First-principles data

* rhombohedral BiNaS2 in R3m, ordering with R3m symmetry, 55% of pairs unlike: mBEEF calculated band gap 2.00 eV [experiment: BiNaS2 (alloy, Fm-3m): band gap 1.4 eV (nanostructure, optical absorption)]
* tetragonal ZrBi2Ag2O4Se2 in I4/mmm, (001) biaxial strain, ε = +1.5%: hybrid DFT (HSE06) calculated band gap 1.26 eV
* hexagonal NbCsS2 in P-6m2: DFT (r2SCAN) calculated band gap 0.33 eV
* Co4Si in I4/m, spins 120° spiral: DFT-PBEsol calculated band gap 0.00 eV